Calculated properties

Formula; Symmetry; Case; Functional; Remark; Result; lab value
trigonal YAl4BN6; P3m1; -; PBEsol; -; "lattice constant a 3.120 Å; lattice constant c 15.35 Å; density 3.745 g/cm³; mean distance to the nearest neighbour 1.839 Å"; -
rhombohedral BiSb3Si4O14; R-3m; -; mBJ; -; computed smallest direct gap 3.209 eV; -
Fe5Mo3; Im-3m; -; PBE; -; net magnetic moment 1.19 μB/atom; -
cubic RbHgCl3; Pm-3m; -; r2SCAN; -; formation energy -1.35 eV/atom; -
orthorhombic Ge3N2O3; Cmc21; -; r2SCAN; doubtful; hole mass (harmonic mean over directions) 1.097 m_e; -
columbite TiO2; -; +1.6% strain along [001], no Poisson relaxation; Buckingham (force field); -; lowest optical phonon at the zone centre (negative if imaginary) 223.8 cm⁻¹; -
trigonal In2CO; P3m1; -; SevenNet-l3i5 (machine-learned potential); -; "shear modulus (Hill average) 37.13 GPa; Young's modulus (Hill average) 98.48 GPa; elastic constant C11 172.7 GPa; elastic constant C12 87.26 GPa; elastic constant C13 73.65 GPa; elastic constant C33 93.02 GPa"; -
NaLaZr2O6; Fm-3m; -; r2SCAN; -; volume 14.0 Å³/atom; -
2H-AlP; -; -; PBE+D3; -; computed band gap 1.95 eV; AlP (phase not stated): band gap 2.45 eV (approximate)
monoclinic HfNiGe2Si2; C2; -; PET-OMat-S (machine-learned potential); -; volume 15.7 Å³/atom; -
Hg4SeTe3; P3m1; -; PBEsol; without LO-TO splitting; highest zone-center phonon frequency 160 cm-1; -
zinc-blende HgSe; -; +2.4% isotropic strain within the (001) plane; PBEsol+D3; "doubtful: differences from other cells or methods may come from unequal k-meshes, smearings or other settings; without LO-TO splitting"; highest zone-center phonon frequency 138 cm-1; unstrained HgSe (F-43m): highest zone-centre phonon 133 cm⁻¹ (90 K, Raman scattering)
orthorhombic Al3B3N5Sb; Amm2; -; LAK; doubtful: it includes the strain energy of another functional's geometry; formation energy -0.36 eV/atom; -
PbHgSe2; -; sheet, -1.5% biaxial strain in its plane; LDA; doubtful; electron affinity 5.01 eV; -
trigonal YGa2N3; P-3m1; -; PET-MAD-S 1.6 (machine-learned potential); -; bulk modulus 209 GPa; -
trigonal HfSnSSe3; P3m1; +2% biaxial strain parallel to (0001), zero out-of-plane strain; PBE+D3(BJ); -; mean electron effective mass 0.41 m_e; -